Computed values

Calculations on LiTa3O8 in Cm with r2SCAN yield a mean atomic volume of 13 Å³ per atom. Measurements on LiTa3O8 (C2/c) find a volume of 11.41 Å³/atom (diffraction).
With HSE06, we obtain for Al₂STe₂ in I4₁md, no. 109 a mean atomic volume of 34 Å³ per atom.
With rev-vdW-DF2, we obtain for 3R-MoSSe in R3m, no. 160 a mean atomic volume of 19 Å³ per atom.
With PET-OMAD-S (machine-learned potential), we obtain for B₃N₄Sc in P-43m, no. 215 a mean atomic volume of 8 Å³ per atom.
With PET-MAD-S 1.6 (machine-learned potential), we obtain for ordered Ba₀.₅Ca₀.₅IrN in P-4m2, no. 115 a mean atomic volume of 19 Å³ per atom.
Calculations on BaFe₂O₆ in P-31m, no. 162 with PET-OMat-S (machine-learned potential) (remark: not the ground state) yield a mean atomic volume of 14 Å³ per atom.
Calculations on NbMoRh2Al4 in P-4m2 with HSE12s yield a mean atomic volume of 15 Å³ per atom.
With LDA, we obtain for Na2InI3 in Immm a mean atomic volume of 34 Å³ per atom.
With PBEsol, we obtain for Si₄Sn₃ in R-3m, no. 166 a mean atomic volume of 26 Å³ per atom.
With PBEsol, we obtain for AuBr₃CsRb₃ in Amm2, no. 38 a mean atomic volume of 42 Å³ per atom.
With HSE06, we obtain for Al4NP2Sb in P-4m2 (+1.6% biaxial strain in the (110) plane) a mean atomic volume of 19 Å³ per atom.
Calculations on A15 IrMo₃ with HSE06 yield a mean atomic volume of 15 Å³ per atom.
With r2SCAN+SOC, we obtain for IrNbW₂ in P4₂/mmc, no. 131 a mean atomic volume of 16 Å³ per atom.
Calculations on F₆NiRbSb in P3, no. 143 with HSE06 yield a mean atomic volume of 18 Å³ per atom.
With PET-MAD-S 1.6 (machine-learned potential), we obtain for GeSi3 in P-4m2 (+1.6% uniaxial strain along [100]) a mean atomic volume of 21 Å³ per atom.
Calculations on Ta4GeSn3 in P-43m with r2SCAN+rVV10 yield a mean atomic volume of 29 Å³ per atom.
Calculations on IrGa2 in Immm with HSE06 yield a mean atomic volume of 17 Å³ per atom. Experiment gives IrGa2 (Cmcm) a volume of 15.32 Å³/atom (diffraction).
Calculations on ordered Hf₀.₂₅Ti₀.₇₅Zn in I4/mmm, no. 139 with r2SCAN yield a mean atomic volume of 16 Å³ per atom.
With LDA, we obtain for ordered Mg₀.₅Cd₀.₅Se₀.₅S₀.₅ in P1, no. 1 a mean atomic volume of 24 Å³ per atom.
Calculations on BaBiLi₂P in I4mm, no. 107 with PET-MAD-S 1.6 (machine-learned potential) yield a mean atomic volume of 24 Å³ per atom.
Calculations on Ge₂Pt in Pnnm, no. 58 (+1.2% uniaxial strain along [001]) with PBEsol yield a mean atomic volume of 18 Å³ per atom. In the lab, unstrained Ge2Pt (Pnnm) shows a volume of 17.39 Å³/atom (diffraction).
Calculations on ordered PbSe₀.₂₅Te₀.₇₅ in P4/mmm, no. 123 with LDA yield a mean atomic volume of 31 Å³ per atom.
With r2SCAN+D3(BJ), we obtain for Mo₃S₂Se₃Te in Cm, no. 8 a mean atomic volume of 20 Å³ per atom.
Calculations on As₄Ba₃Cd₂Cu₂ in P-3m1, no. 164 with WC yield a mean atomic volume of 25 Å³ per atom.
Calculations on PdSn2 in Fm-3m with LDA yield a mean atomic volume of 22 Å³ per atom. Experiment gives PdSn2 (I41/acd) a volume of 21.37 Å³/atom (diffraction).
With HSE06, we obtain for AlO₄Ta in I4₁md, no. 109 a mean atomic volume of 10 Å³ per atom. Measurements on AlO4Ta (C2/m) find a volume of 11.73 Å³/atom (diffraction).
Calculations on cubic AsB (-2% uniaxial strain along [001]) with WC yield a mean atomic volume of 13 Å³ per atom. In experiments on unstrained AsB (F-43m), the volume is 13.63 Å³/atom (diffraction).
With r2SCAN, we obtain for PbCO2Cl in C2/m a mean atomic volume of 17 Å³ per atom.
Calculations on HfNb₂ in Cmcm, no. 63 with HISS yield a mean atomic volume of 20 Å³ per atom.
With HSE06, we obtain for B₂CaO₄ in Cccm, no. 66 a mean atomic volume of 10 Å³ per atom. Experimentally, B2CaO4 (Pccn) has a volume of 10.35 Å³/atom (diffraction).
With LDA, we obtain for CoSn₂ in Fm-3m, no. 225 a mean atomic volume of 18 Å³ per atom. In the lab, CoSn2 (I4/mcm) shows a volume of 18.42 Å³/atom (diffraction).
With WC, we obtain for zinc-blende Si₀.₅Ge₀.₅ (at 1.5 GPa) a mean atomic volume of 21 Å³ per atom.